DFT results

compound & symmetry & theory & volume [Å^3/atom] & experiment \\
\hline
ThFeH8 & Amm2, no. 38 & DFT-r2SCAN & 7.1 & - \\
Cs3Mo2F9 & R3m, no. 160 & DFT-r2SCAN & 19.4 & - \\
BiSb2S2 & C2/m & r2SCAN+D4 & 27.8 & - \\
FeRhF8 & C2/m & r2SCAN+U & 15.5 & - \\
CoAlO2(OH)2 & Pmn21, no. 31 & r2SCAN+rVV10 & 7.9 & - \\
Mn4CSe2 & I4122, no. 98 & DFT-r2SCAN & 18.3 & - \\
CsHg4Cl5 & Cm, no. 8 & r2SCAN+rVV10 & 31.2 & - \\
PdWF8 & Cmcm, no. 63 & r2SCAN+U+rVV10 & 15.0 & - \\
HfCo2 & P63/mmc & DFT-r2SCAN & 13.6 & HfCo2 (Fd-3m): volume 13.68 Å³/atom (diffraction) \\
RbMn2SbS & I4mm, no. 107 & r2SCAN+rVV10 & 25.6 & - \\
MnPdF5 & C2/c, no. 15 & r2SCAN+U & 13.2 & - \\
CaNi2Ge2 & I4/mmm, no. 139 & r2SCAN+rVV10 & 16.2 & - \\
BaLaF5 & I41md, no. 109 & DFT-r2SCAN & 15.2 & - \\
Cu4TiSe4 & P-42m, no. 111 & DFT-PBE & 21.1 & - \\
Na3(HSO4)(SO4)·2H2O & P1, no. 1 & DFT-r2SCAN & 10.8 & - \\
Li2Ga2Se3S & Pc, no. 7 & DFT-PBE & 23.2 & - \\